pyrargyrite Ag3SbS3 (R3c), -2.4% biaxial strain in the (0001) plane by HSE06@PBE → computed smallest valence-to-conduction band gap at the same k-point 1.385 eV
PbTaO3 (Pm-3m, #221) by DFT (LDA) → bulk modulus B0 222 GPa
rock-salt MgS (Fm-3m), +3% biaxial strain in the (001) plane by BLYP+D3 → ΔE vs. the undeformed cell 14.58 meV/atom, mean in-plane stress (negative in compression) 3.970 GPa
PtS2 (P-3m1) by GFN1-xTB (tight binding) → volume per atom 16.1 Å³ per atom [measured: volume 18.26 Å³/atom (diffraction)]
CdNiSe2 (R3m, #160), biaxially strained by +0.8% in the (0001) plane by PET-OMat-S (machine-learned potential) → volume per atom 24.0 Å³ per atom
Cs3BiSbBr9 (P3m1, #156) by HSE06@PBE → computed band gap 2.97 eV
ZrNbHf2Si4 (Pmmm, #47) by PET-OMat-S (machine-learned potential) → minimum optical phonon frequency ω_min at the Γ point (imaginary modes negative) -58.82 1/cm
ZrTaW2N4 (R-3m, #166) by DFT-PBEsol → E_f -0.75 eV per atom
Sn2SSe (Pmc21) by rev-vdW-DF2 → density ρ 5.554 g/cm³, average nearest-neighbour interatomic distance 2.692 angstrom
Mg4HfSiO8 (C2/m), +2% uniaxial strain along [010] by SCAN → ΔE vs. the undeformed cell 2.243 meV/atom, uniaxial stress σ (positive in tension) 3.576 GPa
ZrSSe, atomically thin sheet, +2% in-plane biaxial strain by DFT-PBEsol → hole conductivity effective mass (directional harmonic mean) 0.202 m_e, ΔE vs. the undeformed cell 8.017 meV/atom, average in-plane stress (tensile positive) 1.613 N/m
Sc5AlIn2N8 (P2, #3), under biaxial strain of -2.25% in the (001) plane, other dimensions fixed by mBJ → computed smallest valence-to-conduction band gap at the same k-point 2.277 eV
SrSbO3 (Pm-3m, #221) by DFT-r2SCAN → computed band gap 0.00 eV
LaYGa2O6 (R32), at 5 GPa by DFT-PBE → volume per atom 11.5 Å³ per atom
NiCu2Sn (P-6m2, #187) by DFT (LDA) → computed band gap 0.00 eV
Ag3Ti5 (Amm2) by DFT-PBE (remark: doubtful: it includes the strain energy of another functional's geometry) → E_f 0.04 eV per atom